| crystal | space group | system | theory | mean atomic volume [Å³ per atom] | experimental value |
|---|---|---|---|---|---|
| YAlSi2O7 | C2/m | - | MACE-MPA-0 (machine-learned potential) | 11.3 | - |
| SnGeC3 | No. 160 | - | DFT (PBEsol) | 12.5 | - |
| CuPt-ordered AlGaAs2 | - | at p = 1.5 GPa | DFT (PBEsol) | 22.4 | - |
| Nb2Pd3Se8 | No. 55 | at p = 1.5 GPa | SevenNet-0 (machine-learned potential) | 21.9 | - |
| fcc copper | - | - | DFT (PBE) | 11.9 | volume 11.81 Å³/atom (diffraction) |
| KLaO2 | R-3m | - | PBE+D3 | 18.6 | volume 18.49 Å³/atom (diffraction) |
| Co4GeSi3 | No. 146 | -1% (0001) biaxial strain | MACE-MPA-0 (machine-learned potential) | 11.0 | - |
| Fe3Li2TeO8 | No. 186 | at p = 4.5 GPa | DFT (PBE) | 10.4 | - |
| AlGa5As6 | No. 8 | +0.5% (001) biaxial strain | DFT (PBE) | 24.1 | - |
| Sn2Cu3Au3 | No. 38 | under uniaxial strain of +1.5% in the [100] direction | PET-OMat-S (machine-learned potential) | 17.5 | - |
| HgCdSSe | No. 160 | - | DFT (PBEsol) | 26.8 | - |
| PbSbO3 | No. 225 | - | DFT (PBEsol) | 14.6 | - |